[HSE06] Br6TlV (C2/m, #12) (remark: doubtful: it relaxed to a cell whose proportions differ from the given one's by over 8%; without LO-TO splitting): ω_max(Γ) = 239 1/cm
[PBEsol+SOC] Al2InMn (I4/mmm, #139): DOS near E_F (about ±0.2 eV) = 0.365 states/eV per atom, largest single-site spin moment (m_max) = 2.105 μB, maximum absolute m_orb over all atomic sites = 0.033 μB
[vdW-DF2] BiSb3Se4Te2 (Cm, #8): cell volume per atom = 34.0 A^3/atom
[PET-MAD-S 1.6 (machine-learned potential)] GeSi9Sn2 (P3m1, #156): lowest ω_opt(Γ) (< 0 if imaginary) = 39.80 1/cm
[PET-MAD-S 1.6 (machine-learned potential)] AlMoTi3W (I4/mmm, #139): cell volume per atom = 16.1 A^3/atom
[LDA] BiIn4Ni4Sb3 (P-43m, #215) (remark: doubtful: it includes the strain energy of another functional's geometry): alloy formation enthalpy from the F-43m parent compounds InNiSb and InNiBi = 1.180 meV/atom
[PBEsol] Cs2K2BeBi2 (R-3m): formation energy per atom = -0.26 eV atom⁻¹
[PBEsol] CdO6PbSb2 (R3, #146): Debye temperature (elastic) = 188.7 K
[r2SCAN+SOC] Ga5P3Sb2 (R3m, #160): formation energy per atom = -0.32 eV atom⁻¹
[PBEsol] NbPt2Rh2VZn2 (C222, #21) (remark: without LO-TO splitting): ω_max(Γ) = 264 1/cm
[MACE-MPA-0 (machine-learned potential)] TaNbTi (Imma): lowest ω_opt(Γ) (< 0 if imaginary) = 41.35 1/cm
[MACE-MPA-0 (machine-learned potential)] HgSnYb (P6_3mc, #186), +1% equibiaxial strain in (0001): cell volume per atom = 26.2 A^3/atom
[r2SCAN] Ag3HfTi2 (P4/mmm, #123): cell volume per atom = 17.6 A^3/atom
[r2SCAN] Au3Zn2 (Immm), on the lattice of Au3Cu2: lowest ω_opt(Γ) (< 0 if imaginary) = 58.40 1/cm
[r2SCAN] Cl3RbV (P6_3/mmc, #194) (remark: not the ground state; doubtful: the run may have ended in a false, metastable or unconverged electronic or spin state): cell volume per atom = 25.1 A^3/atom [experimental value: volume 25.77 Å³/atom (diffraction)]
[PET-OMat-S (machine-learned potential)] PdRhTi4 (P4/mmm, #123), -1% equibiaxial strain in (001): elastic strain energy = 1.721 meV/atom, direction-averaged in-plane stress σ_ip (positive for tension) = -1.675 GPa
[r2SCAN] Pb3GeO8 (R-3): lowest ω_opt(Γ) (< 0 if imaginary) = 43.29 1/cm
[MS-PBEl] CuMo2Rh (Pmmm, #47): DOS near E_F (about ±0.2 eV) = 0.636 states/eV per atom, average Fermi velocity = 4.685 10⁵ m/s
[r2SCAN] Zn3Ga (I4/mmm) (remark: without LO-TO splitting): ω_max(Γ) = 172 1/cm
[SCAN+rVV10] CrNb4W (P4/mmm, #123): DOS near E_F (about ±0.2 eV) = 1.031 states/eV per atom
[PBEsol] Ca2SeSnTe2 (C2/m, #12) (remark: doubtful: it relaxed to a cell whose proportions differ from the given one's by over 8%): orientationally averaged effective hole mass (harmonic average) = 0.285 m_0, shear modulus (VRH average) = 26.17 GPa, E_VRH = 65.68 GPa, Γ-point frequency of the computational cell's topmost phonon branch = 222.2 1/cm, alloy formation enthalpy from the P-3m1 parent compounds Ca2SnTe3 and Ca2SnSe3 = 31.25 meV/atom, Poisson's ratio ν_H in the Hill approximation = 0.255
[GFN1-xTB (tight binding)] Al3GaP3Sb (Cm, #8), under uniaxial strain of -3% in the [010] direction, other dimensions fixed (remark: without LO-TO splitting): ω_max(Γ) = 423 1/cm
[HSE06] Pb4GeSn3 (P2): DOS near E_F (about ±0.2 eV) = 0.122 states/eV per atom, shear modulus (VRH average) = 18.29 GPa, E_VRH = 47.04 GPa, Poisson's ratio ν_H in the Hill approximation = 0.286, longitudinal wave speed c_L in a polycrystal = 2.928 km s⁻¹, shear sound speed (polycrystalline) = 1.602 km s⁻¹
[PBEsol] AgNaS (F-43m, #216): Poisson's ratio ν_H in the Hill approximation = 0.321, longitudinal wave speed c_L in a polycrystal = 4.141 km s⁻¹, shear sound speed (polycrystalline) = 2.126 km s⁻¹, Debye temperature (elastic) = 261.5 K
[rVV10] OSTi (P2_12_12, #18) (remark: without LO-TO splitting): ω_max(Γ) = 555 1/cm
[optB86b-vdW] 3R-AgInO2, under uniaxial strain of +1.2% in the [1-100] direction: elastic strain energy = 0.904 meV/atom, uniaxial normal stress (compression negative) = 1.539 GPa
[PBEsol+DMFT] MgCuCd2Se4 (I-42m): maximum long-time d-shell magnetic moment in the paramagnetic phase = 0.054 μB, max. instantaneous d moment = 0.421 μB, effective mass enhancement = 1.019
[PET-OMat-S+D3(BJ) (machine-learned potential)] Al3Ga2N5 (R3m, #160): formation energy per atom = -1.16 eV atom⁻¹
[PBEsol] L12 TiPt3 (Pm-3m), +2% uniaxial strain along [111], other dimensions held: lowest ω_opt(Γ) (< 0 if imaginary) = 92.25 1/cm
[PET-OMat-S (machine-learned potential)] GaTi3Zn2 (P-3m1, #164) (remark: doubtful: the cell is unstable against strain in DFT): C44 = 33.02 GPa, Poisson's ratio ν_H in the Hill approximation = 0.370, longitudinal wave speed c_L in a polycrystal = 5.056 km s⁻¹, shear sound speed (polycrystalline) = 2.295 km s⁻¹, Debye temperature (elastic) = 308.1 K
[PBEsol] Zr3Hf2TiGe2Si (Amm2): formation energy per atom = -0.80 eV atom⁻¹
[MACE-MPA-0 (machine-learned potential)] Cd4SSe2Te (R3m, #160): C44 = 11.62 GPa, Poisson's ratio ν_H in the Hill approximation = 0.348, longitudinal wave speed c_L in a polycrystal = 3.324 km s⁻¹, shear sound speed (polycrystalline) = 1.606 km s⁻¹, Debye temperature (elastic) = 171.5 K